We ran DFT (PBEsol) on Rh8Al5Ga3 in R3 (remark: without LO-TO splitting) and found that its highest Γ-point phonon frequency is 372 cm^-1. We ran MACE-MPA-0 (machine-learned potential) on Cu9 Ge1 Hg2 in #123 (in the Cu9Zn2Ge lattice) and found that its C44 is 83.59 GPa, its Hill-averaged Poisson ratio is 0.372, its longitudinal wave speed cL in a polycrystal is 4.724 km/s, its speed of sound (shear waves, polycrystal) is 2.135 km/s and its elastic Debye temperature θD is 308.4 K. When Cu1 Ga1 O3 S1 Sr2 in #129 ([001]–[110] shear strain: +1.8%) is calculated with r2SCAN meta-GGA, the computed E_gap is 1.15 eV. As measured, unstrained Cu1 Ga1 O3 S1 Sr2 (P4/nmm) has a band gap of 2.43 eV (powder, diffuse reflectance). We ran r2SCAN meta-GGA on Sn3P4 in P-43m (+1.6% biaxial strain in the (111) plane) (remark: doubtful) and found that its me* is 0.28 m₀. We ran DFT (PBEsol) on Ag1 Al8 Ni1 Pt2 in #10 and found that its mass per unit volume is 7.345 g/cm³, its average nearest-neighbour interatomic distance is 2.650 angstrom, its lattice parameter a is 5.490 angstrom, its length of lattice vector b is 3.870 angstrom, its c-axis length is 8.594 angstrom and its β (conventional cell) is 106.9 deg. When Au1 Cu1 Pd4 Sn2 in #47 is calculated with r2SCAN meta-GGA, the longest Sn bond length in the first coordination shell is 2.946 angstrom. When B20 CrGe in P213 (-2% biaxial strain in the (001) plane) is calculated with rSCAN (remark: doubtful), the strain energy per atom is 10.52 meV atom⁻¹ and the average in-plane stress (σxx + σyy)/2 (tensile > 0) is -6.423 GPa. When Hf4ZrSe8Te2 in P3m1 (at 2 GPa) is calculated with r²SCAN+rVV10, the lattice parameter a is 3.759 angstrom, the c-axis length is 30.62 angstrom, the mass per unit volume is 7.497 g/cm³, the average nearest-neighbour interatomic distance is 2.685 angstrom, the smallest first-neighbour distance of hafnium is 2.636 angstrom and the longest Hf bond length in the first coordination shell is 2.859 angstrom.